crystal; symmetry; case; observed; method; remark; result
LiCuIn2Se4; I-4; (102) slab; -; DFT-r2SCAN; -; surface energy per unit area 0.5 J m-2
Fe5Ni7; C2/m; (31-2) slab; -; DFT-r2SCAN; -; surface energy per unit area 2.2 J m-2
Ti4WC5; R-3m; -; -; r2SCAN+rVV10; -; magnetic moment 0.0 Bohr magnetons per atom
monoclinic cerium orthotantalate; -; -; -; DFT-r2SCAN; -; E_f -3.5 eV per atom
InGeSe3; P-31m; -; -; r2SCAN+rVV10; -; volume per atom 26 Å^3/atom
CeNi2Si2; I4/mmm; (112) slab; -; DFT-r2SCAN; -; surface energy per unit area 1.6 J m-2
EuO; Fm-3m; -; formation enthalpy = -592 kJ/mol (298 K); DFT-HSE06; -; E_f -2.7 eV per atom
HgP2; P63/mmc; -; -; DFT-r2SCAN; -; "DOS effective mass of electrons m_de 0.92 m0; valence-band DOS effective mass 0.38 m0; r2SCAN-calculated average m_h* 0.24 m0; smallest vertical gap to the next band up among states near the conduction band edge 0.06 eV; effective electron mass m_n* in the direction of lowest mass 0.21 m0; maximum directional electron effective mass 0.26 m0"
Hf4MnBi2; I4/mcm; -; -; r2SCAN+rVV10; -; E_f -0.3 eV per atom
As2TeSe2; P21/c; neutral Se-site vacancy, Se-rich regime; -; r2SCAN+rVV10; -; energy of formation 1.0 eV
La2Zn5Sn; Cmcm; -; -; DFT-r2SCAN; -; "ρ 6.96 g/cm³; signed distance to the hull of all other phases (positive above) 1 meV atom⁻¹; atomisation energy per atom 2.83 eV per atom; DOS(E_F) 0.47 per eV per atom"
Fe2Co5Al; Pbam; -; -; DFT-r2SCAN; -; "ρ 7.90 g/cm³; signed distance to the hull of all other phases (positive above) 109 meV atom⁻¹; atomisation energy per atom 4.71 eV per atom; DOS(E_F) 0.57 per eV per atom"
K16Na16SnO3(TeO3)15; P3; -; -; GLLB-SC; -; calculated offset of the lowest direct bandgap above the fundamental bandgap with the GLLB-SC functional 0.00 eV
Pt4Cu3Sn; I4/mmm; -; -; DFT-r2SCAN; -; K_0 207 GPa
Hf2CuSi4; Cmcm; (021) slab; -; DFT-r2SCAN; -; work function 4.6 eV
Li4Tb3Sn4; Immm; -; -; RPBE; −0.50 eV on another face; E_ad of H using RPBE 0.00 eV
MgGaF5; C2/c; -; -; DFT-r2SCAN; -; calculated band gap E_g 6.7 eV
Fe5Ga3Si2; Cmcm; double counting: fixed, kelvin: 600; -; r2SCAN+DMFT at 600 K with a fixed double counting; -; proportion of states on the magnetic ions at the poorer edge of the DMFT band gap, defined as 0 if the gap is absent or set by a broad band 0.00 %
anti-Th3P4-type Gd4Sb3; -; species: H2; -; r2SCAN+rVV10; -; "energy released on H2 uptake 1.68 eV per molecule; H2 mass uptake (step 1) 0.20 %"
MgCu7Al5; Imm2; -; -; DFT-r2SCAN; -; volume per atom 14 Å^3/atom
praseodymium orthochromite; Pnma; -; -; r2SCAN+rVV10; -; "interband spacing to the next-higher band at the electron band edge 0.07 eV; minimum splitting between the top two valence bands near the VBM 0.00 eV; smallest principal effective mass of holes 4.23 m0; hole effective mass in the heaviest direction 5.06 m0; absolute VBM offset between spin channels 0.00 eV; vertical energy spacing from the valence band edge to the next band below 0.00 eV"
La3IrO7; Cmcm; -; -; DFT-HSE06; -; calculated minimum direct band gap 1.38 eV
Ba2Mg2(PO4)2(SeO3); P21/c; -; -; an estimate of Ce³⁺'s light (r2SCAN+U ΔSCF and a learned potential's force constants); -; "estimated Ce³⁺ Stokes shift 0.37 eV; estimated FWHM of each of the two Ce³⁺ emission bands at 300 K 238 meV"
Sc6Ru7Al16; Fm-3m; (310) slab; -; r2SCAN+rVV10; -; surface energy per unit area 2.1 J m-2
TbScGe; I4/mmm; -; -; DFT-r2SCAN; -; "ρ 6.57 g/cm³; signed distance to the hull of all other phases (positive above) -30 meV atom⁻¹; DOS(E_F) 0.54 per eV per atom"
NaBeSb; P63/mmc; -; volume = 23.10 Å³/atom (diffraction); r2SCANh; -; volume per atom 23 Å^3/atom
parakeldyshite (Na2ZrSi2O7); -; -; -; DFT-r2SCAN; -; K_0 59 GPa
La2AgIn8; P4/mmm; interstitial S; -; DFT-r2SCAN; with one In atom pushed out of its site; relaxation volume Ω_rel of an interstitial sulfur atom 17.9 Å3
HfTa3C2; P-3m1; (0001) slab; -; DFT-r2SCAN; on (0001), next to Ta; "r2SCAN H2* dissociation barrier 0.00 eV; E_TS for H2 dissociation in r2SCAN -0.62 eV"
Sc5Bi4Te; I4/m; -; -; r2SCAN+rVV10; -; "modulus of rigidity 39 GPa; elastic modulus 99 GPa"
Y7Cu16NbO32; C2; -; -; r2SCAN+U; the magnetic order is undecided; magnetic moment 0.2 Bohr magnetons per atom
TiNbN2; P4/mmm; -; -; DFT-r2SCAN; -; "ρ 6.90 g/cm³; signed distance to the hull of all other phases (positive above) 119 meV atom⁻¹; atomisation energy per atom 6.68 eV per atom; DOS(E_F) 0.44 per eV per atom"